DFT results

Task: estimate the DFT-PBE result for orthorhombic HoAu₂ [Imma].
Answer: volume 21.8 Å³ per atom
In experiments on HoAu2 (I4/mmm), the volume is 20.15 Å³/atom (diffraction).

Task: estimate the r2SCAN+rVV10 result for trigonal Rb₂OsF₆ [P3̄m1].
Answer: volume 15.8 Å³ per atom

Task: estimate the HSEsol result for RbAu3Se2 [P-3m1].
Answer: volume 29.2 Å³ per atom
In the lab, RbAu3Se2 (P-3m1) shows a volume of 28.17 Å³/atom (diffraction).

Task: estimate the r2SCAN+U result for monoclinic NaMnFeF₇ [Cc].
Answer: volume 14.0 Å³ per atom

Task: estimate the DFT-r2SCAN result for SrMgVN3 [Cc].
Answer: volume 14.3 Å³ per atom

Task: estimate the DFT-r2SCAN result for NaLuW2O8 [P-3m1].
Answer: volume 16.4 Å³ per atom

Q: What does DFT-r2SCAN give for tetragonal Ti₄CoBi₂ [I4/mcm]?
A: The volume is 19.3 Å³ per atom.

Q: What does HSEsol give for hexagonal KCdAs [P6̄m2]?
A: The volume is 29.7 Å³ per atom.

Task: estimate the DFT-HSE06 result for LiScPdSn [F-43m].
Answer: volume 17.0 Å³ per atom

Q: What does DFT-HSE06 give for Zn2SiS4 [Fd-3m]?
A: The volume is 17.9 Å³ per atom.

Task: estimate the DFT-r2SCAN result for monoclinic InAlCm₂O₆ [P2₁/c].
Answer: volume 12.1 Å³ per atom

Q: What does r2SCAN+U give for monoclinic Na₃Co₂O₅ [P2₁/m]?
A: The volume is 9.8 Å³ per atom.